According to PET-OMAD-S (machine-learned potential), Cu2ZrS3 (C2/m) has an average volume per atom of 18 Å³ per atom.

According to PBEsol, CeOBiS2 (P4/nmm) has an average volume per atom of 21 Å³ per atom.

According to PBEsol, Co2Pt5Ni3 (C2/m) has an average volume per atom of 13 Å³ per atom.

According to HSE06, Fr2ScAgCl6 (Fm-3m) has an average volume per atom of 30 Å³ per atom.

According to r2SCAN, Hf2Pt2AlSb (I-42d) has an average volume per atom of 21 Å³ per atom.

At the r2SCAN level, GdFeO3-type BiMnO3 shows an average volume per atom of 12 Å³ per atom.

At the r2SCAN level, YbPb (P4/mmm) (remark: doubtful) shows an average volume per atom of 28 Å³ per atom. In the lab, YbPb (P4/mmm) shows a volume of 28.72 Å³/atom (diffraction).

At the GFN1-xTB (tight binding) level, InGa2BP4 (Amm2) shows an average volume per atom of 21 Å³ per atom.

According to r2SCAN, TaTi3Si4 (Cmc2_1) has an average volume per atom of 15 Å³ per atom.

At the PET-OMAD-S (machine-learned potential) level, LaScCu4 (P6/mmm) (remark: doubtful: it relaxed to a cell whose proportions differ from the given one's by over 8%) shows an average volume per atom of 17 Å³ per atom.

At the r2SCAN level, Zr3PtRhPdAlIn2 (Pm) shows an average volume per atom of 19 Å³ per atom.

At the MACE-MPA-0 (machine-learned potential) level, Ti4IrAg (P4/mmm) shows an average volume per atom of 16 Å³ per atom.

According to PBEsol, KO3I (P2_1/m) has an average volume per atom of 19 Å³ per atom. In the lab, KO3I (P1) shows a volume of 17.76 Å³/atom (diffraction).

At the PET-MAD-S 1.6 (machine-learned potential) level, TiAu4 (I4/m) shows an average volume per atom of 17 Å³ per atom.

At the PBEsol+D3 level, Cs2AuBi (Cmcm) shows an average volume per atom of 39 Å³ per atom.

According to r2SCAN, Ru3RhAl4 (I4/mmm) has an average volume per atom of 13 Å³ per atom.

At the HSE06 level, Mg2HgZnS4 (I-42m) shows an average volume per atom of 23 Å³ per atom.

According to PBEsol, RbRuF6 (R-3m) has an average volume per atom of 17 Å³ per atom.

According to r2SCAN, spinel CdAl2O4 (Fd-3m) has an average volume per atom of 11 Å³ per atom.

At the PBEsol level, Fe2Co4SiGe3 (Pmm2) shows an average volume per atom of 12 Å³ per atom.

At the PBEsol level, LuB12 (Fm-3m) shows an average volume per atom of 8 Å³ per atom.

According to SevenNet-l3i5 (machine-learned potential), Be2AlGaSi2N6 (P1) has an average volume per atom of 9 Å³ per atom.

According to PBEsol, Fe6CoPt2Ni (P4mm) has an average volume per atom of 12 Å³ per atom.

According to PBEsol, TaNiSi (R-3m) has an average volume per atom of 15 Å³ per atom.